- ilmenite-type NiO3Ti, Pt_{Ni}, substitution level 1/8: optPBE-vdW (remark: not the ground state) calculated widest gap near the Fermi level 0.568 eV, calculated gap between filled and empty levels 0.142 eV
- monoclinic MgO8Sn3Zn4 [Pm], F_{O} (site 8 of 8), substitution level 1/16: B3PW91 calculated widest gap near the Fermi level 1.547 eV, calculated gap between filled and empty levels 0.000 eV
- RbLiZnO2 [C2/m], S substituting for O (3-fold site), 4.17% S: DFT-r2SCAN calculated widest gap near the Fermi level 2.799 eV, calculated gap between filled and empty levels 2.799 eV
- half-Heusler RhSbTi [F-43m]: DFT-HSE06 calculated widest gap near the Fermi level 1.508 eV, calculated gap between filled and empty levels 1.508 eV
- Ga3PAsSb [P-4m2]: B3PW91 calculated widest gap near the Fermi level 1.242 eV, calculated gap between filled and empty levels 1.242 eV
- monoclinic Br4InK2Na [P2/m], Pb_{In}, substitution level 1/4: DD-r²SCANH (remark: doubtful) calculated widest gap near the Fermi level 2.853 eV
- cubic BaSnO3 [Pm-3m], Ge substituting for Sn, 1 in 8: HSEsol calculated widest gap near the Fermi level 2.171 eV, calculated gap between filled and empty levels 2.171 eV [lab value: undoped BaSnO3 (perovskite, Pm-3m): band gap = 3.1 eV]
- orthorhombic K2HN3C3O3 [Cmcm], As_{C} (site 2 of 2), substitution level 1/6: DFT-HSE06 calculated widest gap near the Fermi level 2.711 eV, calculated gap between filled and empty levels 1.827 eV, net spin moment of the cell 1 μB, largest spin moment on one atom 0.206 μB [lab value: undoped K2HN3C3O3 (Cmcm): optical gap = 4.94 eV (UV absorption cut-off edge)]
- monoclinic Al3GaIn4P8 [Pm], neutral V_{Al} (site 1 of 3), simulation box of 32 atoms: DSH (remark: doubtful) calculated widest gap near the Fermi level 0.707 eV, net spin moment of the cell 0.500 μB, largest spin moment on one atom 0.297 μB
- rhombohedral AlCdSbSe [R3m], Ga_{Al}, with 12.5% gallium: DFT-HSE06 calculated widest gap near the Fermi level 1.201 eV, calculated gap between filled and empty levels 1.201 eV
- rhombohedral BaI6SrTl2 [R3]: DFT-HSE06 calculated widest gap near the Fermi level 4.352 eV, calculated gap between filled and empty levels 4.352 eV
- AgAl3As2Se2 [P-4m2], I substituting for Se, 1 in 8: DFT-HSE06 calculated widest gap near the Fermi level 1.909 eV, calculated gap between filled and empty levels 0.000 eV
- orthorhombic CN [Pnnm]: DD-PBE0 calculated widest gap near the Fermi level 5.524 eV, calculated gap between filled and empty levels 5.524 eV
- Hg2SiTe4 [I-42m], neutral Hg vacancy, 35-atom cell: vdW-DF2 calculated widest gap near the Fermi level 0.646 eV, calculated gap between filled and empty levels 0.000 eV
- monoclinic As5Ga4In2P [Cm], neutral V_{As} (site 2 of 5), simulation box of 36 atoms: DFT-HSE06 calculated widest gap near the Fermi level 0.703 eV, calculated gap between filled and empty levels 0.000 eV
- orthorhombic MgO4Zn3 [Pmc2_1], S_{O} (site 3 of 4), substitution level 1/16: DFT-PBEsol calculated widest gap near the Fermi level 0.924 eV, calculated gap between filled and empty levels 0.924 eV [lab value: Mg0.25Zn0.75O (alloy, wurtzite, P63mc): band gap = 3.8 eV (film, 300 K, optical absorption)]
- tetragonal Cl2FFeK [P4/mmm]: r²SCAN+rVV10 calculated widest gap near the Fermi level 1.778 eV, calculated gap between filled and empty levels 1.491 eV
- triclinic Cd3Ga2HfO8 [P1]: DFT-PBEsol (remark: doubtful: it relaxed to a cell whose proportions differ from the given one's by over 8%) calculated widest gap near the Fermi level 1.053 eV, calculated gap between filled and empty levels 1.053 eV
- monoclinic Ge4S4SeSn [Cm]: DFT-HSE06 calculated widest gap near the Fermi level 0.414 eV, calculated gap between filled and empty levels 0.414 eV
- rhombohedral Sb4Te3 [R-3m]: DFT-HSE06 (remark: doubtful) calculated widest gap near the Fermi level 0.311 eV, calculated gap between filled and empty levels 0.311 eV
- Sc3InAl3N7 [Cm], Pb substituting for Sc (site 3 of 3), 1 in 9: HISS (remark: doubtful: the cells may differ in a second way, such as a distortion that only some of them made, so their differences needn't come from the stated change) calculated widest gap near the Fermi level 1.531 eV, calculated gap between filled and empty levels 1.111 eV
- chalcopyrite AlCuSe2, Ni_{Cu}, substitution level 1/16: DFT-HSE06 calculated widest gap near the Fermi level 2.221 eV, calculated gap between filled and empty levels 2.221 eV, net spin moment of the cell 1 μB, largest spin moment on one atom 0.948 μB [lab value: undoped AlCuSe2 (chalcopyrite, I-42d): band gap = 2.65 eV (110 K, direct)]
- SrTcO3 [C2/m], Ga substituting for Tc, 1 in 6: DFT-HSE06 calculated widest gap near the Fermi level 1.264 eV, calculated gap between filled and empty levels 1.264 eV
- Na2FeBr4 [Cmmm], Cl substituting for Br (4-fold site), 1 in 16: DFT-HSE06 calculated widest gap near the Fermi level 3.911 eV, calculated gap between filled and empty levels 3.911 eV, net spin moment of the cell 16 μB, largest spin moment on one atom 3.712 μB